Simulation summary

compound & space group & case & measured & theory & remark & result \\
\hline
orthorhombic C$_{4}$H$_{6}$N$_{2}$Te$_{2}$Ge & Pmmn, orthorhombic & at 1 GPa & - & r²SCAN+D3(BJ) & - & lattice parameter a 7.629 Å; lattice parameter b 10.46 Å; c 5.552 Å; D$_{calc}$ 3.074 g/cm^3; avg. NN distance r$_{NN}$ 1.279 Å; minimum first-shell distance around Ge 1.870 Å \\
cubic Ti$_{3}$IrN & Pm$\bar{3}$m, cubic & - & - & RPA@r²SCAN & doubtful: it includes the strain energy of another functional's geometry & E$_{f}$ -1.09 eV atom⁻¹ \\
Ti2FePt9 & P4/mmm & - & - & optPBE-vdW & not the ground state & calculated E$_{g}$ 0.00 eV \\
tetragonal TiNb$_{4}$C$_{4}$ & I4/m, tetragonal & - & - & vdW-DF-C09 & - & electronic density of states near the Fermi level (within about 0.2 eV) 0.481 states/eV per atom \\
tetragonal MnInAl$_{2}$ & I4/mmm, tetragonal & - & - & hybrid DFT (HSE06) & - & net magnetic moment μ 0.96 μB/atom \\
tetragonal GaAl$_{4}$N$_{2}$P$_{3}$ & I$\bar{4}$m2, tetragonal & -0.5% uniaxial strain along [001] & - & DFT-PBEsol & - & energy difference ΔE with respect to the unstrained lattice 0.089 meV per atom; σ$_{uniaxial}$ (tensile > 0) -0.357 GPa \\
hexagonal Ca$_{3}$N$_{2}$ & P6$_{3}$/mmc, hexagonal & - & - & evGW@r²SCAN & - & E$_{onset}$ (α = 10 μm⁻¹) 3.044 eV; optical reflectance for 589 nm light 17.16 %; refractive index at a wavelength of 589 nm 2.414; optical constant k at λ = 589 nm 0.000; refractive index at a wavelength of 193 nm 1.601; optical constant k at λ = 193 nm 0.734 \\
Bi2SSe2 & R3m & - & - & r²SCAN+D3(BJ) & - & lattice parameter a 4.103 Å; c 28.81 Å; D$_{calc}$ 7.212 g/cm^3; avg. NN distance r$_{NN}$ 2.846 Å \\
Mg3Pd4Al2 & P-3m1 & - & - & r²SCAN-L & - & E$_{f}$ -0.68 eV atom⁻¹ \\
monoclinic MgSn$_{2}$PbTe$_{4}$ & P2/m, monoclinic & on the lattice of MgSn2CdTe4 & - & DFT (LDA) & - & calculated E$_{g}$ 0.00 eV \\
trigonal SbAlB$_{2}$P$_{4}$ & P3m1, trigonal & - & - & DFT (r2SCAN) & - & E$_{f}$ -0.05 eV atom⁻¹ \\
monoclinic ZnFe$_{2}$Se$_{4}$ & C2/m, monoclinic & - & - & DFT-PBEsol & - & bulk modulus B$_{0}$ 79 GPa \\
C24H14N2O2S2 & P21/c & - & - & revTPSS & doubtful & hole effective mass (harmonic mean over directions) 4.101 mₑ \\
FePt & Amm2 & - & FePt (tetraferroplatinum, P4/mmm): density 15.07 g/cm³ & DFT (r2SCAN) & - & D$_{calc}$ 14.87 g/cm^3; avg. NN distance r$_{NN}$ 2.585 Å; lattice parameter a 4.367 Å; lattice parameter b 7.966 Å; c 4.835 Å; average distance from the Fe site to its 12 nearest neighbors 2.707 Å \\
C2H6Zn & P21/c & - & - & DFT (LDA) & doubtful & hole effective mass (harmonic mean over directions) 2.518 mₑ \\
cubic BaCuZn$_{3}$ & Pm$\bar{3}$m, cubic & on the lattice of BaPtZn3 & - & SG4 & - & electronic density of states near the Fermi level (within about 0.2 eV) 0.623 states/eV per atom \\
rutile RuO$_{2}$ & - & +0.5% biaxial strain in the (110) plane & unstrained RuO2 (P42/mnm): volume 10.46 Å³/atom (diffraction) & AM05 & - & volume 10.3 Å^3/atom \\
tetragonal ordered Sr$_{0.75}$Ca$_{0.25}$S & P4/mmm, tetragonal & - & - & DFT-PBEsol & - & calculated minimum direct band gap 2.287 eV \\
hexagonal RuN$_{3}$O$_{3}$I & P6$_{3}$mc, hexagonal & - & - & rVV10 & - & volume 20.5 Å^3/atom \\
rock salt ScN & Fm$\bar{3}$m, cubic & +1% biaxial strain in the (001) plane & unstrained ScN (cubic, Fm-3m): density 4.21 g/cm³ (theoretical (fully dense) density) & DFT (r2SCAN) & - & D$_{calc}$ 4.207 g/cm^3; avg. NN distance r$_{NN}$ 2.243 Å; minimum first-shell distance around N 2.243 Å; maximum first-shell bond length around nitrogen 2.278 Å; out-of-plane strain normal to (001) -0.521 % \\
trigonal V$_{2}$WN$_{3}$ & P3, trigonal & -1% biaxial strain in the (0001) plane & - & DFT (LDA) & - & electronic density of states near the Fermi level (within about 0.4 eV) 0.577 states/eV per atom \\
rhombohedral LaY$_{2}$Fe$_{9}$ & R$\bar{3}$m, rhombohedral & - & - & DFT-PBEsol & - & volume 14.6 Å^3/atom \\
orthorhombic Sr$_{3}$SnTe$_{4}$ & Pmm2, orthorhombic & - & - & DFT (r2SCAN) & - & E$_{f}$ -1.58 eV atom⁻¹ \\
trigonal Hg$_{3}$Zn$_{3}$S$_{4}$Se$_{2}$ & P3m1, trigonal & +0.75% uniaxial strain along [11-20] & - & hybrid DFT (HSE06) & - & mean lateral strain ε$_{lat}$ -0.244 % \\
monoclinic CCl$_{3}$F$_{3}$Si & C2/m, monoclinic & - & - & optB88-vdW & without LO-TO splitting & highest optical phonon frequency at Γ 1143 cm⁻¹ \\
C18H12P4 & P-1 & at 3 GPa & - & rev-vdW-DF2 & - & hole effective mass (harmonic mean over directions) 0.562 mₑ \\
tetragonal Nb$_{5}$W$_{4}$Co & P4/mmm, tetragonal & -1.5% biaxial strain in the (100) plane & - & r²SCAN+SOC & not the ground state; doubtful & electronic density of states near the Fermi level (within about 0.2 eV) 0.702 states/eV per atom \\
tetragonal CaAg$_{6}$Sb$_{2}$ & P4/mmm, tetragonal & - & - & hybrid DFT (HSE06) & - & E$_{f}$ -0.19 eV atom⁻¹ \\
hexagonal GdHgGa & P6$_{3}$/mmc, hexagonal & - & - & DFT-PBEsol & - & electronic density of states near the Fermi level (within about 0.2 eV) 0.598 states/eV per atom; electron spin polarization in an energy window around E$_{F}$ -20.27 %; maximum site-projected spin moment 6.893 μ_B \\
monoclinic ZrMoWO$_{8}$ & Cm, monoclinic & +0.75% uniaxial strain along [010] & - & GLLB-SC & doubtful & CBM effective mass 1.25 mₑ \\
tetragonal Ag$_{2}$LiSbSe$_{4}$ & I$\bar{4}$2m, tetragonal & - & - & DFT-PBEsol & - & bulk modulus B$_{0}$ 39 GPa \\
orthorhombic TiTa$_{2}$NiSi$_{4}$ & Pmm2, orthorhombic & at 6 GPa & - & DFT-PBEsol & - & volume 13.8 Å^3/atom \\